Relaxed structures from a DFT study of Pb on As's site in As2Se3 (C2/m)

They can include metastable forms and reference structures, such as a clean host or a free molecule. Learned potentials proposed many of the starting structures, and made any amorphous part.

A periodic cell (As19PbSe30, charge -1), relaxed in r2SCAN+rVV10 with forces of up to 0.11 eV/Å left:
50
Lattice="-0.8078 0 9.4708 6.8407 -9.333 0.0162 6.8407 9.333 0.0162" pbc="T T T"
Se 5.014 -5.585 0.301
Se 5.029 -1.868 0.347
Se 11.916 0.004 0.324
Se 5.029 1.876 0.345
Se 5.016 5.594 0.3
As 9.522 -3.75 1.277
As 9.615 0.006 1.336
As 9.519 3.76 1.274
As 2.679 -1.815 1.434
As 2.673 1.825 1.427
Se 7.033 -7.243 2.592
Se 7.031 7.251 2.595
Se 7.071 -3.62 2.675
Se 7.132 0.003 2.702
Se 7.069 3.627 2.672
Se 3.47 0.003 3.114
Se 3.402 -3.738 3.219
Se 10.347 -1.867 3.215
Se 10.344 1.873 3.215
Se 3.405 3.743 3.219
As 7.941 -5.538 4.006
As 7.937 5.545 4.006
As 8.096 -1.839 4.069
As 8.093 1.845 4.066
Pb 0.98 0.004 4.465
As 4.842 -5.571 5.413
As 4.847 -1.862 5.416
As 11.59 0.002 5.43
As 4.849 1.867 5.417
As 4.838 5.577 5.41
Se 9.455 -3.734 6.297
Se 2.616 -1.893 6.308
Se 9.387 0.004 6.332
Se 2.617 1.899 6.309
Se 9.456 3.741 6.298
Se 5.844 -3.704 6.75
Se 5.845 3.712 6.747
Se 5.796 -7.461 6.764
Se 5.827 0.002 6.761
Se 5.796 7.467 6.763
As 3.345 -3.719 8.221
As 10.188 -1.88 8.173
As 10.188 1.886 8.172
As 3.347 3.723 8.22
As 3.345 0.002 8.255
Se 7.881 -5.568 9.146
Se 7.879 5.57 9.144
Se 7.884 -1.844 9.187
Se 1.017 0.003 9.208
Se 7.883 1.847 9.186

A periodic cell (As19PbSe30, charge -1), relaxed in r2SCAN+rVV10 with forces of up to 0.10 eV/Å left:
50
Lattice="-0.8078 0 9.4708 6.8407 -9.333 0.0162 6.8407 9.333 0.0162" pbc="T T T"
Se 4.994 -5.664 0.282
Se 11.847 0.001 0.331
Se 4.996 5.664 0.281
Se 5.048 2.126 0.55
Se 5.048 -2.126 0.557
As 9.464 -3.721 1.334
As 2.655 -1.85 1.349
As 9.507 -0.001 1.267
As 2.652 1.85 1.347
As 9.461 3.72 1.337
Se 7.112 -3.768 2.738
Se 7.083 -0.001 2.684
Se 7.111 3.765 2.738
Se 7.102 -7.464 2.845
Se 7.101 7.464 2.848
Se 10.277 -1.844 3.142
Se 10.275 1.843 3.142
Se 3.437 -3.806 3.231
Se 3.504 0 3.183
Se 3.441 3.803 3.228
As 8.069 -1.85 4.071
As 8.066 1.848 4.071
As 8.086 -5.598 4.181
As 1.308 -0.001 4.19
As 8.084 5.596 4.186
As 4.784 -1.942 5.243
As 4.784 1.942 5.246
As 4.813 -5.601 5.412
As 11.695 0.001 5.411
As 4.812 5.599 5.409
Se 2.575 -1.933 6.145
Se 9.43 0 6.194
Se 2.577 1.933 6.152
Se 9.433 -3.708 6.309
Se 9.433 3.71 6.312
Se 5.961 -0.003 6.376
Se 5.797 -3.727 6.718
Se 5.796 3.725 6.721
Se 5.781 -7.487 6.794
Se 5.778 7.486 6.791
As 10.14 -1.866 8.177
Pb 3.609 -0.004 8.193
As 10.139 1.864 8.175
As 3.359 -3.764 8.287
As 3.36 3.759 8.284
Se 7.797 -1.873 9.148
Se 7.796 1.867 9.149
Se 7.839 -5.619 9.184
Se 7.839 5.617 9.185
Se 0.904 -0.002 9.349

A periodic cell (As19PbSe30, charge +1), relaxed in r2SCAN+rVV10:
50
Lattice="-0.8078 0 9.4708 6.8407 -9.333 0.0162 6.8407 9.333 0.0162" pbc="T T T"
Se 5.027 -5.648 0.304
Se 11.825 0.002 0.322
Se 5.024 5.642 0.311
Se 5.096 -2.011 0.433
Se 5.089 2.006 0.446
As 9.495 -3.707 1.308
As 9.516 -0.004 1.281
As 9.496 3.704 1.307
As 2.657 -1.911 1.376
As 2.659 1.904 1.376
Se 7.117 -7.471 2.716
Se 7.054 -3.75 2.674
Se 7.038 -0.001 2.679
Se 7.062 3.744 2.672
Se 7.124 7.466 2.716
Se 3.425 -3.77 3.217
Se 10.239 -1.881 3.191
Se 3.47 0.001 3.228
Se 10.242 1.87 3.189
Se 3.421 3.766 3.208
As 7.999 -1.86 4.042
As 8.002 1.855 4.042
As 8.022 -5.59 4.084
As 1.257 -0.001 4.116
As 8.026 5.582 4.087
As 4.83 -1.919 5.313
As 4.837 1.912 5.321
As 4.873 -5.616 5.437
As 11.713 -0.005 5.421
As 4.889 5.607 5.445
Se 2.61 -1.916 6.23
Se 2.614 1.914 6.235
Se 9.484 -3.746 6.324
Se 9.472 -0.007 6.264
Se 9.472 3.737 6.322
Se 5.812 -0.003 6.628
Se 5.821 -7.488 6.799
Se 5.839 -3.72 6.756
Se 5.846 3.711 6.767
Se 5.827 7.483 6.802
As 3.397 -3.806 8.24
As 10.175 -1.866 8.161
Pb 3.343 -0.003 8.234
As 10.175 1.858 8.152
As 3.396 3.797 8.241
Se 7.838 -1.863 9.145
Se 7.868 -5.614 9.185
Se 7.84 1.857 9.152
Se 7.865 5.606 9.189
Se 0.812 -0.007 9.378

A periodic cell (As19PbSe30, atomic moments summing to 0.7 μB), relaxed in r2SCAN+rVV10:
50
Lattice="-0.8078 0 9.4708 6.8407 -9.333 0.0162 6.8407 9.333 0.0162" pbc="T T T"
Se 5 -5.66 0.292
Se 11.822 0.002 0.32
Se 5 5.66 0.293
Se 5.077 -2.084 0.498
Se 5.075 2.084 0.498
As 9.47 -3.717 1.324
As 9.499 0 1.272
As 9.469 3.716 1.326
As 2.653 -1.872 1.362
As 2.651 1.87 1.36
Se 7.085 -3.764 2.714
Se 7.062 -0.001 2.693
Se 7.086 3.763 2.715
Se 7.115 -7.469 2.787
Se 7.117 7.467 2.788
Se 3.441 -3.79 3.221
Se 10.257 -1.863 3.153
Se 3.496 0 3.2
Se 10.258 1.859 3.153
Se 3.44 3.788 3.22
As 8.064 -5.594 4.136
As 8.041 -1.854 4.063
As 8.041 1.851 4.063
As 8.065 5.591 4.138
As 1.295 -0.001 4.16
As 4.813 -1.933 5.279
As 4.813 1.933 5.28
As 4.839 -5.609 5.425
As 11.701 0 5.418
As 4.841 5.608 5.424
Se 2.602 -1.923 6.187
Se 9.444 -0.001 6.216
Se 2.602 1.924 6.19
Se 9.45 -3.723 6.312
Se 9.448 3.723 6.312
Se 5.903 -0.002 6.501
Se 5.819 -3.729 6.737
Se 5.819 3.727 6.738
Se 5.792 -7.489 6.801
Se 5.793 7.488 6.8
As 10.146 -1.868 8.167
Pb 3.502 -0.002 8.218
As 10.145 1.866 8.166
As 3.368 -3.786 8.26
As 3.369 3.783 8.26
Se 7.847 -5.623 9.182
Se 7.807 -1.871 9.151
Se 7.807 1.867 9.153
Se 7.847 5.621 9.183
Se 0.869 -0.002 9.366

A periodic cell (As39PbSe60, charge -1), relaxed in r2SCAN+rVV10:
100
Lattice="-13.6814 0 -0.0324 -6.0329 9.333 -9.487 -6.0329 -9.333 -9.487" pbc="T T T"
Se -13.875 0 -18.623
As -16.216 0.003 -17.648
Se -11.914 -2.1 -16.366
Se -11.917 2.104 -16.368
Se -18.669 0.001 -16.243
Se -22.26 0.001 -15.883
Se -15.44 -1.874 -15.798
Se -15.441 1.876 -15.797
As -10.963 -3.797 -14.936
As -17.679 -1.867 -14.866
As -17.681 1.869 -14.866
As -10.963 3.797 -14.936
Pb -11.08 0 -14.497
As -14.125 -3.758 -13.61
As -20.967 -1.873 -13.635
As -14.21 0 -13.604
As -20.97 1.871 -13.637
As -14.124 3.754 -13.61
Se -16.362 -3.736 -12.7
Se -16.422 -0.001 -12.669
Se -16.361 3.735 -12.701
Se -9.499 -5.607 -12.633
Se -9.498 -1.901 -12.643
Se -9.5 1.9 -12.643
Se -9.501 5.606 -12.631
Se -19.953 -3.728 -12.257
Se -19.971 -0.002 -12.273
Se -19.955 3.724 -12.259
Se -13.113 -5.615 -12.241
Se -13.151 -1.869 -12.244
Se -13.152 1.87 -12.239
Se -13.112 5.612 -12.241
As -8.722 -7.474 -10.783
As -15.614 -5.653 -10.783
As -8.72 -3.773 -10.768
As -15.605 -1.891 -10.806
As -8.741 -0.003 -10.798
As -15.607 1.886 -10.806
As -8.719 3.766 -10.767
As -15.611 5.647 -10.785
As -8.723 7.469 -10.786
Se -11.06 -7.473 -9.807
Se -17.922 -5.579 -9.834
Se -11.075 -3.74 -9.816
Se -17.926 -1.856 -9.816
Se -11.081 0.001 -9.825
Se -17.926 1.856 -9.816
Se -11.074 3.74 -9.815
Se -17.921 5.579 -9.836
Se -11.06 7.473 -9.808
Se -14.726 -7.463 -9.155
Se -7.864 -5.575 -9.153
Se -14.722 -3.732 -9.183
Se -7.873 -1.854 -9.153
Se -14.711 -0.001 -9.189
Se -7.872 1.854 -9.152
Se -14.721 3.731 -9.182
Se -7.864 5.574 -9.155
Se -14.723 7.461 -9.157
As -10.213 -5.591 -8.184
As -17.06 -3.751 -8.224
As -10.206 -1.861 -8.187
As -17.023 0.003 -8.189
As -10.205 1.865 -8.186
As -17.06 3.758 -8.225
As -10.214 5.596 -8.184
As -17.104 -7.507 -8.062
As -17.105 7.513 -8.06
Se -12.658 -5.598 -6.754
Se -5.849 -3.627 -6.775
Se -12.673 -1.866 -6.75
Se -5.848 3.627 -6.776
Se -12.658 5.6 -6.753
Se -5.831 0.002 -6.737
Se -12.673 1.869 -6.75
Se -16.308 -5.581 -6.312
Se -9.432 -3.721 -6.318
Se -16.267 -1.86 -6.309
Se -9.443 0 -6.319
Se -16.263 1.861 -6.308
Se -9.431 3.723 -6.317
Se -16.308 5.582 -6.314
As -11.66 -3.727 -5.373
As -4.833 -1.842 -5.369
As -11.675 0.002 -5.386
As -4.829 1.844 -5.37
As -11.658 3.73 -5.372
As -14.928 -3.729 -4.126
As -8.096 -1.856 -4.088
As -14.926 0.001 -4.137
As -8.096 1.853 -4.088
As -14.926 3.728 -4.127
Se -10.341 -1.87 -3.182
Se -10.342 1.868 -3.184
Se -3.466 0 -3.135
Se -13.911 -1.867 -2.771
Se -13.911 1.867 -2.77
Se -7.098 -0.002 -2.715
As -9.574 -0.004 -1.216
Se -11.921 -0.001 -0.264

A periodic cell (As19PbSe30, charge -1), relaxed in HSE06:
50
Lattice="-0.8078 0 9.4708 6.8407 -9.333 0.0162 6.8407 9.333 0.0162" pbc="T T T"
Se 4.999 -5.59 0.284
Se 4.99 -1.861 0.346
Se 11.896 0.004 0.295
Se 4.991 1.869 0.344
Se 5 5.599 0.283
As 9.535 -3.747 1.272
As 9.639 0.005 1.343
As 9.533 3.757 1.271
As 2.671 -1.805 1.466
As 2.667 1.816 1.46
Se 7.045 -7.212 2.607
Se 7.042 7.219 2.609
Se 7.104 -3.606 2.679
Se 7.157 0.003 2.714
Se 7.102 3.613 2.678
Se 3.474 0.003 3.097
Se 3.414 -3.74 3.206
Se 10.347 -1.864 3.219
Se 10.345 1.869 3.219
Se 3.416 3.745 3.207
As 7.976 -5.513 3.997
As 7.974 5.519 3.997
As 8.11 -1.832 4.068
As 8.108 1.838 4.066
Pb 0.987 0.003 4.447
As 4.829 -5.577 5.409
As 4.825 -1.859 5.434
As 11.565 0.003 5.423
As 4.826 1.865 5.434
As 4.826 5.583 5.406
Se 9.461 -3.73 6.3
Se 2.606 -1.885 6.309
Se 9.374 0.004 6.341
Se 2.607 1.892 6.31
Se 9.463 3.737 6.301
Se 5.781 -7.47 6.724
Se 5.827 -3.705 6.724
Se 5.828 3.711 6.722
Se 5.781 7.476 6.723
Se 5.802 0.003 6.762
As 3.334 -3.714 8.231
As 10.178 -1.884 8.163
As 10.179 1.887 8.163
As 3.336 3.716 8.23
As 3.322 0.002 8.277
Se 7.898 -5.546 9.164
Se 7.916 -1.839 9.198
Se 1.026 0.003 9.238
Se 7.916 1.842 9.197
Se 7.896 5.548 9.163

A periodic cell (As19PbSe30, net moment 1 μB), relaxed in HSE06:
50
Lattice="-0.8078 0 9.4708 6.8407 -9.333 0.0162 6.8407 9.333 0.0162" pbc="T T T"
Se 5.004 -5.578 0.28
Se 4.999 -1.873 0.321
Se 11.909 0.001 0.309
Se 5 1.877 0.32
Se 5.006 5.576 0.28
As 9.548 -3.741 1.286
As 9.638 0.007 1.347
As 9.544 3.752 1.283
As 2.667 -1.82 1.436
As 2.669 1.83 1.437
Se 7.055 -7.212 2.579
Se 7.044 7.222 2.585
Se 7.095 -3.612 2.662
Se 7.143 0.004 2.684
Se 7.094 3.621 2.662
Se 3.441 0.009 3.066
Se 3.385 -3.733 3.22
Se 10.322 -1.863 3.228
Se 10.322 1.869 3.227
Se 3.389 3.748 3.223
As 7.945 -5.515 3.995
As 8.072 -1.829 4.042
As 8.074 1.837 4.041
As 7.941 5.525 3.996
Pb 0.969 0.002 4.438
As 4.829 -5.572 5.42
As 4.829 5.577 5.421
As 4.841 -1.859 5.452
As 11.585 0.001 5.453
As 4.847 1.866 5.452
Se 9.466 -3.729 6.319
Se 2.614 -1.887 6.317
Se 2.618 1.892 6.312
Se 9.466 3.727 6.317
Se 9.395 0 6.37
Se 5.774 -7.455 6.755
Se 5.806 -3.707 6.759
Se 5.797 0.002 6.786
Se 5.804 3.713 6.763
Se 5.776 7.46 6.756
As 3.315 -3.723 8.22
As 10.184 -1.871 8.185
As 10.183 1.88 8.184
As 3.313 3.728 8.219
As 3.327 0.004 8.272
Se 7.886 -5.533 9.175
Se 7.91 -1.841 9.228
Se 7.911 1.85 9.226
Se 7.886 5.543 9.171
Se 1.015 0.014 9.258

A periodic cell (As19PbSe30, charge -1), relaxed in DD-RSH-CAM:
50
Lattice="-0.8078 0 9.4708 6.8407 -9.333 0.0162 6.8407 9.333 0.0162" pbc="T T T"
Se 5.006 -5.593 0.281
Se 5 -1.861 0.345
Se 11.901 0.004 0.29
Se 5 1.87 0.343
Se 5.007 5.602 0.281
As 9.534 -3.744 1.276
As 9.633 0.005 1.344
As 9.531 3.753 1.275
As 2.67 -1.808 1.46
As 2.666 1.819 1.454
Se 7.045 -7.214 2.6
Se 7.043 7.222 2.602
Se 7.109 -3.608 2.68
Se 7.165 0.003 2.718
Se 7.107 3.615 2.679
Se 3.48 0.003 3.108
Se 3.419 -3.739 3.213
Se 10.356 -1.866 3.224
Se 10.355 1.872 3.224
Se 3.421 3.745 3.214
As 7.975 -5.519 4.006
As 7.972 5.526 4.006
As 8.115 -1.834 4.083
As 8.113 1.84 4.081
Pb 0.981 0.003 4.455
As 4.824 -5.576 5.398
As 4.825 -1.86 5.421
As 11.559 0.002 5.408
As 4.826 1.866 5.421
As 4.821 5.582 5.396
Se 9.451 -3.734 6.296
Se 2.604 -1.887 6.309
Se 9.364 0.004 6.335
Se 2.605 1.894 6.31
Se 9.453 3.741 6.298
Se 5.77 -7.469 6.727
Se 5.821 -3.707 6.726
Se 5.823 3.714 6.724
Se 5.769 7.476 6.726
Se 5.796 0.003 6.762
As 3.342 -3.715 8.226
As 10.18 -1.882 8.161
As 10.181 1.886 8.161
As 3.344 3.718 8.225
As 3.33 0.002 8.269
Se 7.897 -5.551 9.168
Se 7.908 -1.837 9.203
Se 1.024 0.003 9.239
Se 7.908 1.84 9.203
Se 7.894 5.554 9.168

A periodic cell (As19PbSe30, net moment 1 μB), relaxed in DD-RSH-CAM:
50
Lattice="-0.8078 0 9.4708 6.8407 -9.333 0.0162 6.8407 9.333 0.0162" pbc="T T T"
Se 5.012 -5.582 0.277
Se 5.008 -1.875 0.321
Se 11.913 0.001 0.301
Se 5.009 1.878 0.32
Se 5.013 5.582 0.276
As 9.547 -3.74 1.296
As 9.544 3.75 1.293
As 2.667 -1.822 1.432
As 9.629 0.006 1.351
As 2.669 1.831 1.433
Se 7.054 -7.213 2.57
Se 7.045 7.224 2.575
Se 7.102 -3.612 2.663
Se 7.151 0.004 2.69
Se 7.101 3.621 2.662
Se 3.449 0.007 3.081
Se 3.393 -3.732 3.228
Se 10.335 -1.865 3.236
Se 10.335 1.873 3.235
Se 3.398 3.746 3.23
As 7.946 -5.521 4.003
As 7.941 5.532 4.003
As 8.081 -1.831 4.06
As 8.082 1.84 4.059
Pb 0.963 0.003 4.44
As 4.819 -5.572 5.408
As 4.839 -1.86 5.435
As 11.575 0.002 5.436
As 4.844 1.866 5.437
As 4.82 5.578 5.408
Se 9.45 -3.734 6.314
Se 2.608 -1.888 6.317
Se 2.613 1.891 6.313
Se 9.45 3.734 6.314
Se 9.38 0.001 6.361
Se 5.761 -7.456 6.757
Se 5.798 -3.71 6.76
Se 5.794 0.001 6.785
Se 5.798 3.716 6.762
Se 5.762 7.461 6.758
As 3.325 -3.723 8.215
As 10.187 -1.871 8.179
As 10.186 1.878 8.179
As 3.324 3.729 8.214
As 3.338 0.005 8.26
Se 7.887 -5.539 9.182
Se 7.901 -1.841 9.237
Se 7.902 1.85 9.234
Se 7.886 5.548 9.178
Se 1.014 0.013 9.255
